Relaxed structures from a DFT study of Re on B's site in BN (F-43m)

They can include metastable forms and reference structures, such as a clean host or a free molecule. Learned potentials proposed many of the starting structures, and made any amorphous part.

A periodic cell (B63N64Re, charge +4), relaxed in r2SCAN with forces of up to 0.29 eV/Å left:
128
Lattice="-7.2194 0 7.2194 0 7.2194 7.2194 -7.2194 7.2194 0" pbc="T T T"
B -3.613 3.606 0.024
Re -7.217 7.209 0.043
B -1.906 1.897 0.063
B -5.319 5.314 0.06
B -3.634 1.818 1.821
B -5.402 3.587 1.821
B -1.825 3.627 1.821
B -3.593 5.396 1.82
B -1.902 0.036 1.892
B -0.045 1.895 1.893
B -7.182 5.317 1.896
B -5.326 7.18 1.892
N -2.714 2.708 2.707
N -4.513 4.507 2.707
N -6.319 6.312 2.708
N -8.129 8.122 2.709
B -3.612 0.013 3.606
B -5.4 1.819 3.586
B -1.824 1.817 3.625
B -7.205 3.607 3.606
B -3.614 3.607 3.609
B -0.022 3.606 3.606
B -9.03 5.41 3.63
B -5.403 5.397 3.624
B -1.827 5.394 3.586
B -7.224 7.217 3.634
B -3.614 7.2 3.606
B -5.417 9.023 3.629
N -4.512 2.708 4.505
N -6.318 4.51 4.508
N -2.715 4.506 4.504
N -8.125 6.314 4.509
N -4.518 6.312 4.508
N -9.929 8.121 4.508
N -6.321 8.118 4.509
N -8.128 9.923 4.508
B -5.326 0.048 5.317
B -7.166 1.893 5.316
B -0.057 5.32 5.315
B -1.9 7.163 5.318
B -3.593 1.817 5.396
B -9.025 3.626 5.411
B -5.402 3.627 5.396
B -1.826 3.587 5.396
B -10.811 5.413 5.41
B -7.22 5.418 5.416
B -3.635 5.396 5.395
B -9.022 7.22 5.416
B -5.425 7.213 5.417
B -7.227 9.015 5.416
B -3.634 9.019 5.411
B -5.42 10.805 5.41
N -6.316 2.714 6.307
N -8.125 4.511 6.313
N -4.517 4.51 6.309
N -9.928 6.314 6.312
N -6.322 6.314 6.312
N -2.724 6.308 6.306
N -11.724 8.124 6.306
N -8.126 8.118 6.312
N -4.519 8.118 6.313
N -9.93 9.923 6.309
N -6.322 9.922 6.313
N -8.131 11.72 6.306
B -5.326 1.893 7.175
B -7.222 3.634 7.213
B -3.614 3.606 7.203
B -1.903 5.321 7.175
B -9.022 5.418 7.218
B -5.424 5.417 7.212
B -10.804 7.218 7.213
B -7.224 7.216 7.215
B -3.642 7.215 7.214
B -9.023 9.015 7.211
B -5.425 9.015 7.219
B -7.225 10.799 7.213
N -8.129 2.714 8.124
N -9.93 4.509 8.121
N -6.321 4.51 8.116
N -11.725 6.311 8.123
N -8.126 6.313 8.116
N -4.518 6.314 8.116
N -9.929 8.118 8.116
N -6.321 8.119 8.116
N -2.723 8.124 8.125
N -11.713 9.946 8.12
N -8.125 9.922 8.116
N -4.516 9.924 8.121
N -9.954 11.705 8.12
N -6.317 11.721 8.123
N -13.386 8.273 8.246
N -8.287 13.385 8.248
B -5.416 3.628 9.021
B -7.226 5.417 9.014
B -3.636 5.409 9.022
B -9.023 7.213 9.013
B -5.424 7.22 9.014
B -10.811 9.024 9.021
B -7.22 9.015 9.014
B -9.031 10.803 9.021
N -8.128 4.509 9.922
N -9.931 6.312 9.922
N -6.321 6.314 9.918
N -11.714 8.123 9.944
N -8.126 8.118 9.918
N -4.516 8.121 9.922
N -13.536 9.945 9.943
N -9.929 9.921 9.922
N -6.319 9.924 9.922
N -11.737 11.729 9.923
N -8.13 11.708 9.942
N -9.953 13.529 9.944
B -5.418 5.412 10.804
B -7.223 7.216 10.796
B -9.027 9.02 10.804
B -10.833 10.826 10.826
N -8.133 6.306 11.711
N -9.944 8.121 11.713
N -6.313 8.126 11.711
N -11.735 9.923 11.729
N -8.128 9.936 11.714
N -13.537 11.713 11.711
N -9.93 11.727 11.73
N -11.72 13.53 11.711
N -8.227 8.211 13.403
N -13.433 13.431 13.389
N -9.941 9.934 13.528
N -11.723 11.716 13.527

A periodic cell (B63N64Re, charge +2, atomic moments summing to 2 μB), relaxed in r2SCAN with forces of up to 0.44 eV/Å left:
128
Lattice="-7.2194 0 7.2194 0 7.2194 7.2194 -7.2194 7.2194 0" pbc="T T T"
B -3.61 3.608 0.004
B -5.347 5.348 0
Re -7.221 7.218 0.029
B -3.621 1.812 1.812
B -5.407 3.599 1.812
B -1.813 3.618 1.812
B -3.599 5.405 1.812
B -0.003 1.878 1.877
B -7.216 5.34 1.876
N -2.709 2.707 2.706
N -4.512 4.511 2.705
N -6.317 6.317 2.706
N -8.122 8.12 2.706
B -3.611 0.004 3.61
B -5.407 1.812 3.598
B -1.815 1.812 3.62
B -7.215 3.608 3.61
B -3.611 3.609 3.609
B -0.007 3.611 3.611
B -9.028 5.41 3.629
B -5.407 5.404 3.62
B -1.814 5.405 3.599
B -7.22 7.218 3.623
B -3.608 7.213 3.612
B -5.411 9.027 3.627
N -4.511 2.708 4.509
N -6.315 4.51 4.511
N -2.709 4.509 4.509
N -8.122 6.316 4.512
N -4.513 6.314 4.51
N -9.928 8.123 4.51
N -6.318 8.121 4.511
N -8.125 9.926 4.51
B -5.351 0.003 5.347
B -7.215 1.869 5.344
B -0.006 5.349 5.344
B -1.869 7.214 5.347
B -3.6 1.811 5.407
B -9.027 3.624 5.412
B -5.407 3.618 5.407
B -1.813 3.599 5.407
B -10.814 5.411 5.412
B -7.217 5.417 5.417
B -3.621 5.405 5.407
B -9.022 7.221 5.417
B -5.418 7.216 5.417
B -7.223 9.02 5.417
B -3.626 9.026 5.412
B -5.412 10.813 5.412
N -6.318 2.707 6.315
N -8.122 4.512 6.315
N -4.513 4.511 6.313
N -9.926 6.316 6.315
N -6.317 6.316 6.315
N -2.711 6.315 6.313
N -11.729 8.121 6.314
N -8.122 8.12 6.315
N -4.514 8.121 6.315
N -9.927 9.926 6.312
N -6.318 9.925 6.314
N -8.122 11.729 6.315
B -5.346 1.871 7.214
B -7.219 3.623 7.218
B -3.61 3.609 7.214
B -1.874 5.347 7.213
B -9.022 5.417 7.221
B -5.418 5.416 7.217
B -10.816 7.219 7.218
B -7.22 7.218 7.219
B -3.624 7.218 7.218
B -9.023 9.021 7.216
B -5.418 9.021 7.221
B -1.873 9.089 7.22
B -7.221 10.814 7.218
N -8.121 2.707 8.118
N -9.926 4.51 8.121
N -6.317 4.513 8.12
N -11.729 6.316 8.12
N -8.122 6.316 8.119
N -4.514 6.316 8.12
N -9.926 8.121 8.12
N -6.317 8.121 8.119
N -2.711 8.121 8.12
N -8.123 9.924 8.119
N -4.513 9.926 8.121
N -11.705 9.953 8.124
N -9.953 11.705 8.124
N -6.318 11.73 8.118
N -13.373 8.285 8.278
N -8.287 13.371 8.279
B -5.412 3.626 9.028
B -7.222 5.417 9.021
B -3.629 5.41 9.028
B -9.022 7.216 9.021
B -5.418 7.221 9.021
B -10.812 9.027 9.028
B -7.217 9.021 9.021
B -9.028 10.81 9.028
B -12.561 7.217 9.092
B -1.878 7.22 9.093
N -8.125 4.511 9.923
N -9.927 6.314 9.924
N -6.317 6.316 9.923
N -8.122 8.121 9.923
N -4.513 8.123 9.924
N -9.927 9.925 9.925
N -6.315 9.926 9.924
N -11.733 11.731 9.926
N -11.704 8.124 9.953
N -13.534 9.954 9.953
N -8.127 11.704 9.952
N -9.954 13.531 9.951
B -5.413 5.411 10.814
B -7.22 7.218 10.814
B -9.027 9.026 10.813
B -10.83 10.828 10.83
N -8.124 6.315 11.724
N -9.95 8.124 11.706
N -6.316 8.122 11.724
N -11.732 9.926 11.731
N -8.125 9.95 11.705
N -13.534 11.707 11.706
N -9.927 11.73 11.732
N -11.708 13.532 11.706
N -8.269 8.267 13.379
N -13.39 13.389 13.379
N -9.95 9.948 13.532
N -11.709 11.707 13.533

A periodic cell (B63N64Re), relaxed in r2SCAN with forces of up to 0.51 eV/Å left:
128
Lattice="-7.2194 0 7.2194 0 7.2194 7.2194 -7.2194 7.2194 0" pbc="T T T"
B -3.609 1.81 1.803
B -5.411 3.612 1.803
N -2.704 2.711 2.704
N -4.51 4.517 2.703
N -6.317 6.325 2.705
N -8.115 8.123 2.705
B -3.606 0 3.607
B -5.41 1.809 3.606
B -1.801 1.809 3.61
B -7.219 3.615 3.606
B -3.607 3.614 3.608
B -9.027 5.413 3.618
B -5.412 5.419 3.61
B -7.217 7.224 3.608
N -4.51 2.71 4.51
N -6.313 4.517 4.509
N -2.704 4.516 4.51
N -8.12 6.32 4.509
N -4.51 6.32 4.508
N -9.922 8.127 4.508
N -6.313 8.127 4.509
N -8.119 9.931 4.508
B -3.604 1.808 5.412
B -9.027 3.627 5.406
B -5.411 3.617 5.413
B -1.802 3.611 5.412
B -10.811 5.412 5.406
B -7.216 5.419 5.413
B -3.609 5.419 5.412
B -9.02 7.224 5.413
B -5.411 7.224 5.412
B -7.217 9.028 5.412
N -6.318 2.713 6.316
N -8.119 4.518 6.313
N -4.509 4.518 6.312
N -9.921 6.321 6.313
N -6.313 6.322 6.313
N -2.706 6.325 6.316
N -11.727 8.121 6.317
N -8.117 8.126 6.313
N -4.51 8.127 6.312
N -9.923 9.93 6.311
N -6.313 9.93 6.312
N -8.114 11.734 6.316
B -10.825 3.614 7.211
B -7.216 3.613 7.218
B -3.606 3.614 7.22
B -9.021 5.418 7.219
B -5.412 5.419 7.217
B -10.826 7.224 7.218
B -7.216 7.223 7.217
B -3.607 7.224 7.218
B -9.021 9.028 7.216
B -5.411 9.029 7.218
B -12.585 9.076 7.248
B -7.216 10.833 7.218
B -9.067 12.594 7.247
N -8.117 2.712 8.116
N -9.924 4.516 8.118
N -6.314 4.517 8.118
N -11.729 6.323 8.114
N -8.118 6.321 8.117
N -4.51 6.32 8.119
N -9.921 8.127 8.119
N -6.314 8.126 8.117
N -2.705 8.124 8.114
N -8.119 9.929 8.118
N -4.509 9.931 8.118
N -11.695 9.964 8.122
N -9.955 11.704 8.122
N -6.316 11.735 8.114
N -13.357 8.303 8.3
N -8.293 13.367 8.296
B -9.022 3.616 9.023
B -5.406 3.626 9.027
B -10.825 5.418 9.023
B -7.218 5.418 9.022
B -3.617 5.413 9.028
B -9.021 7.222 9.022
B -5.412 7.224 9.022
B -10.814 9.034 9.027
B -7.215 9.028 9.021
B -9.027 10.822 9.027
B -12.585 7.253 9.073
B -14.407 9.075 9.072
B -7.247 12.593 9.071
B -9.066 14.414 9.07
N -8.12 4.516 9.923
N -9.924 6.319 9.923
N -6.314 6.32 9.921
N -8.119 8.127 9.921
N -4.508 8.127 9.921
N -9.924 9.931 9.922
N -6.312 9.93 9.922
N -11.728 11.735 9.922
N -11.695 8.13 9.955
N -13.529 9.963 9.954
N -8.122 11.704 9.954
N -9.955 13.538 9.954
B -9.022 5.418 10.826
B -5.405 5.412 10.812
B -10.826 7.227 10.827
B -7.217 7.224 10.828
B -12.625 9.034 10.838
B -9.027 9.035 10.813
B -14.43 10.832 10.826
B -10.825 10.833 10.826
N -8.116 6.324 11.728
N -9.957 8.132 11.693
N -6.317 8.122 11.728
N -11.728 9.931 11.726
N -8.123 9.966 11.693
N -13.528 11.702 11.693
N -9.923 11.735 11.727
N -11.693 13.534 11.693
B -9.075 7.256 12.583
B -10.838 9.035 12.625
B -7.25 9.082 12.582
B -12.624 10.819 12.625
B -14.403 12.583 12.58
B -12.576 14.41 12.58
N -13.345 13.352 13.346
N -8.304 8.311 13.351
N -9.956 9.963 13.528
N -11.694 11.702 13.528
Re -7.216 7.223 14.427
B -9.074 9.08 14.404
B -12.577 12.582 14.403

A periodic cell (B63N64Re, charge -2), relaxed in r2SCAN with forces of up to 0.44 eV/Å left:
128
Lattice="-7.2194 0 7.2194 0 7.2194 7.2194 -7.2194 7.2194 0" pbc="T T T"
B -5.35 5.355 0.032
B -3.611 1.809 1.811
B -5.42 3.608 1.814
B -7.245 5.438 1.817
B -9.045 7.212 1.833
B -5.434 7.251 1.817
N -2.71 2.716 2.716
N -4.514 4.52 2.716
N -6.323 6.329 2.728
N -8.126 8.132 2.725
B -5.42 1.814 3.612
B -7.23 3.616 3.618
B -3.614 3.62 3.621
B -9.025 5.415 3.615
B -5.422 5.428 3.619
B -10.812 7.22 3.6
B -7.222 7.228 3.616
B -9.022 9.028 3.619
N -4.514 2.717 4.521
N -6.319 4.52 4.52
N -2.711 4.52 4.52
N -8.124 6.322 4.52
N -4.515 6.325 4.52
N -9.923 8.13 4.516
N -6.316 8.13 4.52
N -8.124 9.928 4.517
B -5.332 0.025 5.342
B -0.022 5.342 5.347
B -7.252 1.822 5.441
B -9.027 3.613 5.417
B -5.421 3.617 5.43
B -10.814 5.405 5.412
B -7.222 5.419 5.42
B -3.611 5.428 5.429
B -9.026 7.225 5.419
B -5.413 7.228 5.42
B -10.823 9.033 5.428
B -7.219 9.031 5.42
B -9.027 10.828 5.428
N -6.324 2.731 6.329
N -8.125 4.521 6.322
N -4.514 4.521 6.324
N -9.922 6.32 6.32
N -6.319 6.324 6.324
N -2.723 6.329 6.328
N -11.708 8.136 6.319
N -8.122 8.127 6.324
N -4.515 8.13 6.322
N -9.925 9.931 6.323
N -6.314 9.928 6.32
N -8.131 11.713 6.32
B -9.049 1.836 7.213
B -10.811 3.598 7.219
B -7.223 3.615 7.23
B -9.027 5.418 7.227
B -5.413 5.419 7.23
B -10.828 7.226 7.231
B -7.22 7.226 7.228
B -3.608 7.228 7.23
B -9.027 9.033 7.229
B -5.412 9.033 7.227
B -10.829 10.835 7.237
B -7.22 10.833 7.23
B -12.653 9.038 7.255
B -9.03 12.658 7.254
N -8.127 2.727 8.133
N -9.922 4.516 8.131
N -6.317 4.521 8.129
N -11.703 6.318 8.138
N -8.122 6.324 8.127
N -4.515 6.323 8.13
N -9.924 8.129 8.13
N -6.318 8.128 8.128
N -2.72 8.133 8.133
N -8.124 9.93 8.13
N -4.51 9.928 8.131
N -11.71 9.953 8.127
N -9.948 11.715 8.127
N -6.312 11.707 8.137
N -13.441 8.291 8.29
N -8.282 13.446 8.288
B -9.022 3.617 9.03
B -10.821 5.426 9.034
B -7.22 5.418 9.033
B -9.027 7.226 9.035
B -5.412 7.225 9.033
B -10.831 9.033 9.035
B -7.221 9.033 9.035
B -12.629 10.833 9.032
B -9.028 10.836 9.035
B -10.827 12.634 9.032
B -14.425 9.053 9.054
N -8.125 4.517 9.928
N -9.927 6.323 9.933
N -6.314 6.32 9.927
N -8.124 8.129 9.93
N -4.511 8.131 9.928
N -9.926 9.931 9.931
N -6.317 9.933 9.934
N -11.727 11.733 9.925
N -11.71 8.128 9.953
N -13.537 9.953 9.952
N -8.122 11.716 9.953
N -9.946 13.542 9.951
B -9.028 5.426 10.831
B -10.83 7.236 10.836
B -7.221 7.226 10.836
B -12.629 9.031 10.834
B -9.028 9.034 10.837
B -14.434 10.818 10.819
B -10.825 10.831 10.833
B -12.622 12.626 10.821
N -8.131 6.319 11.712
N -9.949 8.129 11.714
N -6.312 8.135 11.712
N -11.728 9.926 11.732
N -8.123 9.954 11.715
N -13.542 11.676 11.674
N -9.92 11.733 11.732
N -11.67 13.545 11.675
B -10.827 9.033 12.636
B -12.619 10.82 12.63
B -9.034 7.258 12.661
N -13.195 13.198 13.205
N -8.291 8.298 13.443
N -9.948 9.954 13.543
N -11.667 11.674 13.549
Re -14.22 14.23 14.214

A periodic cell (B63N64Re, charge -2, atomic moments summing to 1.2 μB), relaxed in r2SCAN with forces of up to 0.31 eV/Å left:
128
Lattice="-7.2194 0 7.2194 0 7.2194 7.2194 -7.2194 7.2194 0" pbc="T T T"
B -3.608 1.805 1.804
B -5.416 3.611 1.805
N -2.703 2.711 2.707
N -4.509 4.517 2.706
N -6.317 6.324 2.71
N -8.115 8.122 2.711
B -5.413 1.807 3.611
B -3.607 3.614 3.611
B -5.418 5.425 3.605
B -7.216 7.223 3.604
B -9.014 9.022 3.606
N -4.509 2.711 4.513
N -6.315 4.52 4.507
N -2.703 4.517 4.514
N -8.12 6.32 4.51
N -4.513 6.322 4.507
N -9.919 8.125 4.506
N -6.312 8.127 4.51
N -8.117 9.927 4.507
B -7.256 1.861 5.396
B -5.417 3.62 5.419
B -7.218 5.418 5.411
B -3.611 5.424 5.42
B -12.58 7.185 5.397
B -9.022 7.222 5.411
B -5.41 7.225 5.411
B -10.82 9.022 5.419
B -7.214 9.029 5.412
B -9.015 10.828 5.42
N -6.319 2.734 6.314
N -8.122 4.519 6.311
N -4.509 4.518 6.312
N -9.92 6.318 6.312
N -6.314 6.322 6.314
N -2.724 6.326 6.314
N -11.706 8.12 6.314
N -8.118 8.125 6.315
N -4.512 8.13 6.312
N -9.922 9.93 6.312
N -6.31 9.928 6.312
N -8.112 11.715 6.314
B -10.825 3.615 7.212
B -7.217 3.614 7.22
B -9.023 5.417 7.217
B -5.409 5.416 7.219
B -10.826 7.222 7.22
B -7.216 7.224 7.219
B -3.606 7.224 7.22
B -12.621 9.038 7.239
B -9.024 9.031 7.219
B -5.41 9.03 7.218
B -10.826 10.832 7.224
B -7.215 10.834 7.221
B -9.033 12.624 7.242
N -8.118 2.724 8.121
N -9.921 4.519 8.123
N -6.313 4.52 8.121
N -11.716 6.321 8.121
N -8.118 6.322 8.119
N -4.512 6.32 8.122
N -9.92 8.126 8.121
N -6.314 8.126 8.12
N -2.717 8.125 8.121
N -8.12 9.928 8.122
N -4.511 9.929 8.122
N -11.699 9.96 8.115
N -9.955 11.704 8.116
N -6.314 11.723 8.121
N -13.354 8.305 8.302
N -8.299 13.358 8.303
B -9.016 3.617 9.025
B -10.823 5.423 9.024
B -7.215 5.417 9.027
B -9.022 7.225 9.028
B -5.41 7.223 9.028
B -12.614 7.253 9.045
B -14.406 9.045 9.046
B -10.825 9.036 9.024
B -7.217 9.03 9.028
B -12.623 10.834 9.025
B -9.029 10.832 9.026
B -10.827 12.63 9.026
B -7.246 12.621 9.045
B -9.037 14.413 9.044
N -8.119 4.519 9.926
N -9.921 6.32 9.926
N -6.313 6.319 9.924
N -8.12 8.127 9.924
N -4.509 8.127 9.924
N -9.926 9.932 9.92
N -6.312 9.93 9.925
N -11.727 11.734 9.92
N -11.7 8.128 9.952
N -13.531 9.958 9.952
N -8.121 11.708 9.952
N -9.951 13.539 9.952
B -9.018 5.421 10.834
B -10.83 7.232 10.822
B -7.215 7.224 10.838
B -12.626 9.033 10.828
B -9.03 9.039 10.815
B -14.426 10.828 10.822
B -10.825 10.834 10.824
B -7.226 10.838 10.822
B -12.621 12.629 10.816
B -9.026 12.633 10.828
B -10.822 14.434 10.823
N -8.114 6.326 11.736
N -9.963 8.132 11.684
N -6.317 8.123 11.73
N -11.728 9.93 11.724
N -8.122 9.969 11.686
N -13.528 11.696 11.685
N -9.923 11.736 11.725
N -11.69 13.537 11.687
B -9.078 7.266 12.613
B -10.835 9.039 12.626
B -12.619 10.824 12.626
B -9.032 10.842 12.626
B -14.392 12.581 12.614
B -10.817 12.628 12.626
N -8.37 8.376 13.334
N -13.285 13.29 13.336
N -9.968 9.976 13.535
N -11.683 11.691 13.535
Re -7.214 7.229 14.303
B -9.067 9.073 14.419
B -12.586 12.593 14.419

A periodic cell (B63N64Re, charge -4), relaxed in r2SCAN with forces of up to 0.49 eV/Å left:
128
Lattice="-7.2194 0 7.2194 0 7.2194 7.2194 -7.2194 7.2194 0" pbc="T T T"
N -2.703 2.711 2.701
N -4.511 4.519 2.701
N -6.319 6.328 2.709
N -8.115 8.122 2.711
B -3.61 3.612 3.607
B -5.429 5.422 3.607
B -7.22 7.221 3.602
B -9.019 9.012 3.608
N -4.509 2.713 4.508
N -6.319 4.517 4.507
N -2.704 4.519 4.508
N -8.121 6.319 4.506
N -4.514 6.321 4.504
N -9.925 8.121 4.505
N -6.313 8.127 4.507
N -8.119 9.926 4.504
B -5.425 3.616 5.414
B -7.222 5.411 5.404
B -3.61 5.426 5.414
B -9.03 7.219 5.403
B -5.411 7.226 5.406
B -10.823 9.017 5.414
B -7.215 9.029 5.404
B -9.014 10.832 5.414
B -5.677 0.194 5.695
B -7.011 1.526 5.708
N -6.271 2.75 6.348
N -8.118 4.519 6.305
N -4.506 4.523 6.309
N -9.921 6.323 6.304
N -6.314 6.324 6.311
N -2.725 6.324 6.311
N -8.116 8.126 6.311
N -4.516 8.129 6.309
N -11.685 8.169 6.345
N -9.916 9.937 6.309
N -6.311 9.925 6.307
N -8.117 11.715 6.31
B -7.215 3.615 7.21
B -9.026 5.416 7.204
B -5.408 5.417 7.221
B -10.825 7.227 7.21
B -7.216 7.225 7.218
B -3.609 7.229 7.222
B -9.023 9.032 7.22
B -5.409 9.031 7.218
B -10.822 10.838 7.228
B -7.211 10.831 7.221
B -12.568 9.091 7.283
B -9.046 12.611 7.258
N -8.122 2.733 8.111
N -9.921 4.52 8.115
N -6.312 4.524 8.121
N -11.709 6.319 8.112
N -8.117 6.324 8.115
N -4.513 6.321 8.117
N -9.915 8.129 8.121
N -6.315 8.126 8.114
N -2.733 8.128 8.118
N -8.121 9.928 8.117
N -4.512 9.928 8.119
N -11.68 9.978 8.138
N -9.956 11.705 8.108
N -6.313 11.707 8.118
N -13.344 8.332 8.299
N -8.31 13.343 8.284
B -7.202 1.811 9.013
B -9.014 3.623 9.013
B -10.818 5.426 9.014
B -7.208 5.423 9.027
B -12.63 7.247 9.015
B -9.018 7.233 9.027
B -5.408 7.224 9.03
B -10.816 9.042 9.03
B -7.216 9.032 9.03
B -3.617 9.013 9.02
B -12.618 10.842 9.03
B -9.026 10.837 9.028
B -5.428 10.825 9.019
B -10.824 12.634 9.028
B -7.249 12.634 9.01
B -9.017 14.414 9.004
N -8.117 4.524 9.924
N -9.917 6.325 9.926
N -6.31 6.322 9.92
N -11.702 8.126 9.948
N -8.118 8.131 9.92
N -4.51 8.123 9.919
N -9.932 9.933 9.906
N -6.317 9.931 9.919
N -13.536 9.959 9.949
N -11.727 11.728 9.905
N -8.113 11.719 9.936
N -9.939 13.55 9.931
B -9.012 5.429 10.839
B -10.831 7.241 10.822
B -7.197 7.243 10.842
B -12.626 9.037 10.824
B -5.421 9.02 10.824
B -9.009 9.073 10.836
B -14.42 10.828 10.818
B -10.818 10.842 10.818
B -7.264 10.816 10.842
B -12.586 12.649 10.834
B -9.031 12.63 10.815
B -10.842 14.395 10.839
N -8.19 10.01 11.644
N -11.647 13.47 11.643
N -8.11 6.333 11.742
N -9.97 8.137 11.682
N -6.297 8.139 11.669
N -11.729 9.93 11.716
N -13.524 11.686 11.674
N -9.921 11.737 11.717
B -9.093 7.282 12.598
B -10.832 9.048 12.623
B -12.612 10.829 12.621
B -9.018 10.82 12.585
B -14.386 12.557 12.587
B -10.837 12.639 12.584
N -8.41 8.355 13.347
N -13.3 13.223 13.322
N -9.973 9.977 13.53
N -11.678 11.685 13.529
Re -7.164 7.238 14.309
B -9.063 9.053 14.419
B -10.823 10.834 14.412
B -12.607 12.59 14.418

A periodic cell (B63N64Re, charge -4, atomic moments summing to 1.3 μB), relaxed in r2SCAN with forces of up to 0.55 eV/Å left:
128
Lattice="-7.2194 0 7.2194 0 7.2194 7.2194 -7.2194 7.2194 0" pbc="T T T"
N -2.703 2.708 2.697
N -4.512 4.517 2.698
N -6.32 6.325 2.714
N -8.115 8.121 2.713
B -3.608 3.612 3.606
B -5.425 5.422 3.606
B -7.22 7.22 3.602
B -9.018 9.015 3.606
N -4.508 2.713 4.506
N -6.318 4.516 4.507
N -2.701 4.52 4.505
N -8.122 6.317 4.505
N -4.513 6.321 4.505
N -9.923 8.122 4.507
N -6.313 8.127 4.507
N -8.119 9.927 4.505
B -5.422 3.614 5.417
B -7.221 5.409 5.404
B -3.608 5.426 5.419
B -9.03 7.218 5.403
B -5.411 7.224 5.406
B -10.826 9.018 5.417
B -7.216 9.029 5.406
B -9.014 10.832 5.419
B -5.697 0.214 5.712
B -7.004 1.522 5.712
N -8.118 4.518 6.303
N -4.506 4.524 6.309
N -9.922 6.321 6.302
N -6.315 6.322 6.309
N -2.725 6.324 6.311
N -8.117 8.124 6.309
N -4.516 8.127 6.306
N -9.916 9.934 6.31
N -6.311 9.924 6.305
N -8.116 11.713 6.311
N -6.27 2.754 6.351
N -11.686 8.17 6.351
Re -7.184 0.046 7.143
B -7.212 3.613 7.206
B -9.025 5.415 7.2
B -5.407 5.418 7.217
B -10.827 7.228 7.206
B -7.216 7.223 7.214
B -3.609 7.223 7.216
B -9.022 9.032 7.217
B -5.411 9.028 7.213
B -10.819 10.84 7.226
B -7.217 10.83 7.215
B -9.032 12.627 7.244
B -12.568 9.091 7.288
N -8.118 2.725 8.106
N -9.922 4.519 8.113
N -6.312 4.526 8.119
N -11.716 6.322 8.105
N -8.117 6.322 8.111
N -4.514 6.32 8.115
N -9.914 8.127 8.119
N -6.316 8.124 8.111
N -2.725 8.124 8.113
N -8.12 9.925 8.116
N -4.514 9.926 8.115
N -11.674 9.985 8.142
N -9.953 11.705 8.11
N -6.316 11.713 8.113
N -13.316 8.348 8.336
N -8.317 13.341 8.315
B -9.012 3.615 9.01
B -10.826 5.429 9.01
B -7.208 5.423 9.024
B -9.017 7.232 9.024
B -5.409 7.221 9.028
B -12.621 7.251 9.033
B -14.408 9.042 9.036
B -10.811 9.044 9.031
B -7.218 9.03 9.028
B -3.613 9.012 9.017
B -12.614 10.848 9.03
B -9.026 10.833 9.026
B -5.428 10.826 9.018
B -10.826 12.632 9.025
B -7.255 12.626 9.03
B -9.033 14.403 9.031
N -8.118 4.52 9.918
N -9.921 6.323 9.917
N -6.309 6.321 9.915
N -8.119 8.131 9.915
N -4.51 8.122 9.915
N -9.931 9.933 9.907
N -6.317 9.929 9.916
N -11.725 11.727 9.906
N -8.116 11.71 9.938
N -9.948 13.541 9.938
N -11.693 8.129 9.951
N -13.529 9.968 9.953
B -9.008 5.433 10.824
B -10.829 7.24 10.819
B -7.204 7.236 10.834
B -12.622 9.036 10.825
B -5.422 9.018 10.825
B -9.011 9.067 10.835
B -14.42 10.831 10.819
B -10.819 10.84 10.816
B -7.263 10.811 10.842
B -12.591 12.648 10.834
B -9.032 12.625 10.818
B -10.847 14.397 10.84
N -8.195 10.013 11.64
N -11.644 13.463 11.638
N -8.111 6.329 11.714
N -9.97 8.129 11.678
N -6.302 8.136 11.665
N -11.728 9.931 11.718
N -13.529 11.688 11.677
N -9.924 11.734 11.718
B -9.06 7.263 12.608
B -10.83 9.038 12.616
B -12.62 10.829 12.616
B -9.015 10.82 12.582
B -14.397 12.596 12.606
B -10.839 12.643 12.581
N -8.395 8.339 13.338
N -13.32 13.26 13.334
N -9.974 9.974 13.524
N -11.686 11.685 13.524
B -9.073 9.062 14.395
B -10.827 10.832 14.412
B -12.598 12.587 14.395
